{"compound": "LiFeNO4", "space_group": "Pnma", "method": "MACE-MPA-0 (machine-learned potential)", "remark": "not the ground state; without LO-TO splitting", "maximum zone-center phonon frequency (no LO-TO splitting) [cm-1]": 945}
{"compound": "RuNiAl2", "space_group": "Pmn21", "method": "MACE-MPA-0 (machine-learned potential)", "remark": "doubtful: it relaxed to a cell whose proportions differ from the given one's by over 8%; without LO-TO splitting", "maximum zone-center phonon frequency (no LO-TO splitting) [cm-1]": 356}
{"compound": "CdHgSe2", "space_group": "P-4m2, tetragonal", "method": "PBE", "remark": "without LO-TO splitting", "maximum zone-center phonon frequency (no LO-TO splitting) [cm-1]": 167}
{"compound": "alpha-PbO2-type SnO2", "space_group": "Pbcn", "measured": "SnO2 (P42/mnm): highest zone-centre phonon 781 cm⁻¹ (Raman)", "method": "PBEsol", "remark": "without LO-TO splitting", "maximum zone-center phonon frequency (no LO-TO splitting) [cm-1]": 713}
{"compound": "In2NS", "space_group": "R-3m", "method": "PET-OMat-S (machine-learned potential)", "remark": "without LO-TO splitting", "maximum zone-center phonon frequency (no LO-TO splitting) [cm-1]": 206}
{"compound": "Mo2SSe3", "system": "two-dimensional structure, uniaxial strain of +2% parallel to the shortest primitive vector", "method": "SevenNet-0 (machine-learned potential)", "remark": "without LO-TO splitting", "maximum zone-center phonon frequency (no LO-TO splitting) [cm-1]": 382}
{"compound": "chalcopyrite MgSiN2", "space_group": "I-42d", "system": "-3.6% biaxial strain in the (001) plane, other dimensions held", "measured": "unstrained MgSiN2 (wurtzite-derived orthorhombic, Pna21): highest zone-centre phonon 1026 cm⁻¹ (powder, Raman)", "method": "CHGNet 0.3.0 (machine-learned potential)", "remark": "without LO-TO splitting", "maximum zone-center phonon frequency (no LO-TO splitting) [cm-1]": 818}
{"compound": "TiWAs2", "space_group": "Imm2, orthorhombic", "system": "(010) plane strained biaxially by -0.5%", "method": "PET-OMat-S (machine-learned potential)", "remark": "without LO-TO splitting", "maximum zone-center phonon frequency (no LO-TO splitting) [cm-1]": 326}
{"compound": "hcp elemental lead", "space_group": "P6_3/mmc, hexagonal", "method": "r2SCAN", "remark": "without LO-TO splitting", "maximum zone-center phonon frequency (no LO-TO splitting) [cm-1]": 56}
{"compound": "rutile MnF2", "space_group": "P42/mnm", "measured": "highest zone-centre phonon 476 cm⁻¹ (polarized Raman scattering at room temperature)", "method": "PBEsol", "remark": "not the ground state; without LO-TO splitting", "maximum zone-center phonon frequency (no LO-TO splitting) [cm-1]": 464}
{"compound": "silicon(IV) selenide", "space_group": "I-42d, tetragonal", "measured": "SiSe2 (bulk chain structure of edge-sharing tetrahedra, Ibam): highest zone-centre phonon 515 cm⁻¹ (Raman)", "method": "PBEsol", "remark": "without LO-TO splitting", "maximum zone-center phonon frequency (no LO-TO splitting) [cm-1]": 443}
{"compound": "half-Heusler TiPtGe", "method": "RPBE", "remark": "without LO-TO splitting", "maximum zone-center phonon frequency (no LO-TO splitting) [cm-1]": 230}
{"compound": "Al2Rh", "space_group": "P4/mmm, tetragonal", "system": "+6.75% shear deformation between [100] and [001]", "method": "PBE", "remark": "without LO-TO splitting", "maximum zone-center phonon frequency (no LO-TO splitting) [cm-1]": 377}
{"compound": "CO2", "space_group": "P3221", "system": "at 10 GPa", "measured": "CO2 (alpha-CO2 (cubic), Pa-3): highest zone-centre phonon 2344 cm⁻¹ (film, 65 K, infrared transmission spectroscopy)", "method": "PBEsol", "remark": "without LO-TO splitting", "maximum zone-center phonon frequency (no LO-TO splitting) [cm-1]": 1218}
{"compound": "TaMoCo6", "space_group": "P4/mmm, tetragonal", "method": "MACE-MPA-0 (machine-learned potential)", "remark": "without LO-TO splitting", "maximum zone-center phonon frequency (no LO-TO splitting) [cm-1]": 240}
{"compound": "CsCl-type CsAu", "space_group": "Pm-3m", "system": "-2.4% uniaxial strain along [001]", "method": "PBE+D4", "remark": "without LO-TO splitting", "maximum zone-center phonon frequency (no LO-TO splitting) [cm-1]": 58}